calcite-type GaBO3 (R-3c): calculated and measured properties

Lattice constant c
- calculated, r2SCAN+D3: 14.15 Å
- calculated, r2SCAN+D4: 14.14 Å
- calculated, optB88-vdW: 14.31 Å
- calculated, GGA-PBE: 14.43 Å
- calculated, revPBE+D3: 14.31 Å
- calculated, r²SCAN: 14.21 Å
- calculated, HSE06+D3: 14.13 Å
- calculated, revPBE: 14.57 Å
- calculated, PBE0: 14.23 Å
- calculated, DFT-LDA: 13.97 Å
- calculated, rVV10: 14.43 Å
- calculated, vdW-DF2: 14.67 Å
- calculated, HSE: 14.24 Å
- calculated, GGA-PBEsol: 14.17 Å
- experiment: 14.192 Å (single crystal, 293 K, single-crystal X-ray diffraction)
- experiment: 14.176 Å (single crystal, 100 K, single-crystal X-ray diffraction)

Lattice constant a
- calculated, revPBE+D3: 4.621 Å
- calculated, B3LYP: 4.599 Å
- calculated, HSE06+D3: 4.557 Å
- calculated, r2SCAN+rVV10: 4.565 Å
- calculated, LAK: 4.603 Å
- calculated, PBE+D3: 4.612 Å
- calculated, r2SCAN+D3: 4.567 Å
- calculated, PBE0: 4.567 Å
- calculated, r²SCAN: 4.576 Å
- calculated, GGA-PBEsol: 4.59 Å
- calculated, GGA-PBE: 4.628 Å
- calculated, HSE: 4.571 Å
- calculated, AM05: 4.589 Å
- calculated, DFT-LDA: 4.545 Å
- experiment: 4.566 Å (single crystal, 100 K, single-crystal X-ray diffraction)
- experiment: 4.571 Å (single crystal, 293 K, single-crystal X-ray diffraction)

Volume
- calculated, revTPSS: 8.71 Å³/atom
- calculated, HSE: 8.58 Å³/atom
- calculated, TM: 8.697 Å³/atom
- calculated, DFT-LDA: 8.393 Å³/atom
- calculated, r2SCANh: 8.49 Å³/atom
- calculated, AFQMC on the volume (with the RPA's size correction and r2SCAN's curve): 8.58 Å³/atom
- calculated, r²SCAN: 8.57 Å³/atom
- calculated, GGA-PBE: 8.921 Å³/atom
- calculated, revPBE+D3: 8.82 Å³/atom
- calculated, GGA-PBEsol: 8.619 Å³/atom
- calculated, AM05: 8.65 Å³/atom
- calculated, r2SCAN+D3: 8.52 Å³/atom
- calculated, PBE0: 8.57 Å³/atom
- calculated, vdW-DF-cx: 8.67 Å³/atom
- experiment: 8.53 Å³/atom (100 K, diffraction)